Rb2CuScCl6 (No. 225)
functional: r²SCAN+U+rVV10
density ρ: 3.29 g/cm³
formation energy ΔE_cp relative to the most competing phases: 8 meV atom⁻¹

Pd5GaI2 (No. 139)
functional: r2SCAN meta-GGA
K_0: 26 GPa

GeAs (No. 55)
functional: HSE06 hybrid DFT
calculated direct gap E_g^dir: 1.64 eV
density ρ: 4.48 g/cm³
formation energy ΔE_cp relative to the most competing phases: -15 meV atom⁻¹
measured: GeAs (monoclinic layered, C2/m): band gap 0.8 eV (single crystal, 77 K, scanning tunnelling spectroscopy); GeAs (tetragonal high-pressure phase (distorted NaCl), quenched, I4mm): density 6.1 g/cm³ (X-ray density)

BaY2(O2)F6(001) (No. 12)
functional: r²SCAN+rVV10
specific surface energy: 0.7 J m-2